Computed values

Ba4 In1 Nb1 O8 (space group I4_1/amd, #141) was studied in HSE06 hybrid DFT, where its theoretical direct band gap equals 4.78 eV. K2 Li1 Sb1 (space group Cmcm, #63) was studied in HSE06 hybrid DFT, where its theoretical direct band gap equals 1.56 eV, its volumetric mass density equals 2.41 g/cc and its energy relative to competing phases equals 11 meV per atom. Within r2SCAN+U, Fe3 Na2 O5 (space group P1, #1) is found to have a theoretical direct band gap of 0.94 eV. Within HSE06 hybrid DFT, tungsten(VI) oxytetrachloride (space group I4, #79) is found to have a theoretical direct band gap of 2.99 eV. Within HSE06 hybrid DFT, Lu2 O1 Se2 (space group Pnma, #62) is found to have a theoretical direct band gap of 2.68 eV. ordered SrHf0.5Zr0.5O3 (space group I4/m, #87) was studied in r2SCAN meta-GGA, where its theoretical direct band gap equals 4.50 eV. When Ca2Sn (Pnma) is measured, the band gap is 0.9 eV (298 K, from conductivity slope or optical absorption edge, not stated which). orthorhombic dicalcium stannide was studied in HSE06 hybrid DFT, where its theoretical direct band gap equals 0.39 eV. Within PBE+U, Co1 Fe3 K1 O7 (space group P3, #143) is found to have a theoretical direct band gap of 0.32 eV. Within r2SCAN+U, Cr1 Mn15 O24 (space group R-3, #148) is found to have a theoretical direct band gap of 0.16 eV. Within HSE06 hybrid DFT, Mg3 Po1 Se2 (space group Cmc2_1, #36) is found to have a theoretical direct band gap of 2.75 eV. Measurements on SrIBr (Pnma) find an optical gap of 5.7 eV (78 K). Within r2SCAN+rVV10, strontium bromide iodide (space group P2_1/c, #14) is found to have a theoretical direct band gap of 4.50 eV. lithium zirconium nitride (space group P-3m1, #164) was studied in r2SCANh, where its theoretical direct band gap equals 3.51 eV and its volumetric mass density equals 4.40 g/cc. F6 Li3 Tl1 (space group R3, #146) was studied in HSE06 hybrid DFT, where its theoretical direct band gap equals 5.30 eV. Within PBE0, beryllium metaphosphate (space group Ibam, #72) is found to have a theoretical direct band gap of 8.80 eV, a volumetric mass density of 2.54 g/cc and an energy relative to competing phases of 27 meV per atom. Bi1 Cs2 F6 Tl1 (space group Fm-3m, #225) was studied in HSE06 hybrid DFT, where its theoretical direct band gap equals 4.10 eV, its bandgap calculated with spin–orbit coupling (SOC) equals 2.97 eV, its volumetric mass density equals 5.43 g/cc and its energy relative to competing phases equals 16 meV per atom. Within HSE06 hybrid DFT, ordered Hg0.5Cd0.5PS3 (space group P-31c, #163) is found to have a theoretical direct band gap of 2.64 eV. Cd1 K1 Na1 Te2 (space group P-4m2, #115) was studied in HSEsol, where its theoretical direct band gap equals 2.12 eV and its volumetric mass density equals 3.68 g/cc. Cl6 Cs2 Th1 (space group Fm-3m, #225) was studied in HSE06 hybrid DFT, where its theoretical direct band gap equals 6.39 eV. ordered Mg0.5Zn0.5Se (space group I-42d, #122) was studied in r2SCANh, where its theoretical direct band gap equals 3.17 eV, its volumetric mass density equals 4.21 g/cc and its energy relative to competing phases equals 14 meV per atom. Within r2SCAN+U, Cu1 Fe1 Na2 O4 (space group P-1, #2) is found to have a theoretical direct band gap of 0.88 eV. Cu1 F5 K3 (space group P-1, #2) was studied in r2SCAN meta-GGA, where its theoretical direct band gap equals 1.03 eV. copper hydroxide fluoride (space group P2_1, #4) was studied in r2SCAN+rVV10, where its theoretical direct band gap equals 1.38 eV. Within HSE06 hybrid DFT, potassium hexafluoronickelate (space group Fm-3m, #225) is found to have a theoretical direct band gap of 4.75 eV and a volumetric mass density of 3.01 g/cc. Within r2SCAN meta-GGA, cubic ruthenium ditelluride is found to have a theoretical direct band gap of 0.52 eV.